Crystal  Symmetry  experiment  Functional  Bulk modulus B0 [GPa]
hcp Tc  P63/mmc  bulk modulus 281 GPa  PBE0  345
Tl3AsSe3  R3m  -  DFT-r2SCAN  19
GdB6  Pm-3m, #221  bulk modulus 190 GPa (single crystal, 298 K, X-ray compression)  BEEF-vdW  168
paraelectric SbSI  -  -  r²SCAN+D3  20
hausmannite (Mn3O4)  -  bulk modulus 134 GPa (tetragonal spinel, powder, high-pressure XRD)  PBE+U  118
zinc blende SiC  -  bulk modulus 224 GPa (β (cubic))  r²SCAN+D3  231
YBCO (Ba2YCu3O7)  -  bulk modulus 125 GPa (adiabatic; optimal oxygen content, O7-δ)  r²SCAN+U, Reuss's bound, as under hydrostatic pressure  116
C15 HfV2  Fd-3m  bulk modulus 117 GPa (sound velocity)  AM05  154
dolomite CaMg(CO3)2  -  bulk modulus 94 GPa (single crystal, single-crystal X-ray compression)  PBE0, Reuss's bound, as under hydrostatic pressure  91
smithsonite (ZnCO3)  R-3c, #167  bulk modulus 124 GPa (compression equation of state)  r²SCAN0, Reuss's bound, as under hydrostatic pressure  137
rhombohedral Bi2Se3  R-3m  bulk modulus 32.9 GPa (powder, equation-of-state fit)  optB86b-vdW  35
defect stannite HgIn2Te4  -  bulk modulus 29.9 GPa (defect stannite, single crystal, 77 K, ultrasonic)  r²SCAN0  29
chalcopyrite CuInSe2  I-42d, #122  bulk modulus 53.6 GPa (chalcopyrite)  revPBE+D3  62
rutile MgF2  P42/mnm, #136  bulk modulus 99.6 GPa (rutile, isothermal, ultrasonic)  MS2  104
Si-I  -  bulk modulus 97.7 GPa  SCAN  100
MnB4  P21/c, #14  bulk modulus 254 GPa (monoclinic, Peierls-distorted, synchrotron powder X-ray diffraction in diamond anvil cell)  BEEF-vdW  271
CoF2  P42/mnm  bulk modulus 104 GPa (at room temperature, by x-ray diffraction under pressure)  DFT-r2SCAN  117
C14 TiCr2  P63/mmc  bulk modulus 159 GPa (C14)  vdW-DF3-opt2  208
pyrite FeS2  -  bulk modulus 139.5 GPa (pyrite, 298 K)  DFT (LDA)  197
NbN  Fm-3m  bulk modulus 292 GPa (single crystal, from measured single-crystal elastic constants)  BEEF-vdW  300
post-perovskite CaPtO3  -  -  RPBE  130
pyrope garnet Mg3Al2Si3O12  -  bulk modulus 173 GPa (pyrope garnet, adiabatic)  DFT (LDA)  178
α-Sr3(PO4)2  R-3m, #166  bulk modulus 89.5 GPa (powder, room-temperature synchrotron XRD in multianvil press to 20 GPa)  MS2  95
Cs2W3O9(TeO3)  P63, #173  -  vdW-DF-cx  58